First-principles data

| Compound | Space group | Method | Remark | Volume [Å³/atom] | measured |
|---|---|---|---|---|---|
| Co3Ni5Ge5Si3 | Pm | DFT (r2SCAN) | - | 13 | - |
| ZrHfSi2O8 | Pm | r2SCAN+D3(BJ) | - | 11 | - |
| C38-type AlMnGe | - | SevenNet-l3i5 (machine-learned potential) | - | 15 | volume = 15.15 Å³/atom (diffraction) |
| Al2B2P3N | P-6m2 | DFT (LDA) | - | 18 | - |
| WSSe | R3m | PET-OMat-S+D3(BJ) (machine-learned potential) | - | 19 | - |
| GaInSbAs | P3m1 | CHGNet 0.3.0 (machine-learned potential) | - | 30 | - |
| WNb2 | Fmmm | PET-MAD-S 1.6 (machine-learned potential) | - | 17 | - |
| ZnCd3S2Se2 | Cm | DFT-PBEsol | - | 25 | - |
| AgCoAl | I4mm | DFT (r2SCAN) | - | 14 | - |
| CsK3 | Fm-3m | DFT-PBEsol | - | 79 | - |
| Ag3CuCo4 | P-6m2 | DFT (LDA) | - | 13 | - |
| Mg2PCl | P3m1 | DFT-PBE | - | 22 | - |
| Ni2GeSi | Pmn21 | DFT-PBE | - | 13 | - |
| Cu2CoTi | Pmmm | DFT-PBE | - | 13 | - |
| AlInSe3 | Cc | MACE-MPA-0 (machine-learned potential) | - | 29 | - |
| Al6Co | C2/m | MEAM (force field) | - | 15 | - |
| Y2SiGeO7 | Cm | DFT-PBEsol | - | 13 | - |
| Mn2RbKF6 | Fm-3m | DFT-PBE | not the ground state | 16 | - |
| SnHfSe4 | Imma | DFT-PBE | - | 27 | - |
| epsilon-FeSi | P213 | PET-OMat-S (machine-learned potential) | - | 11 | - |
| In4AsSbP2 | Amm2 | DFT-PBE | - | 30 | - |
| cubic Laves phase Cu2Mg | - | DFT (LDA) | - | 13 | volume = 14.42 Å³/atom (diffraction) |
| Pb2Si2Ge3C | Fmm2 | DFT-PBEsol | - | 22 | - |
| C54 TiSi2 | Fddd | SevenNet-0 (machine-learned potential) | - | 14 | volume = 14.14 Å³/atom (diffraction) |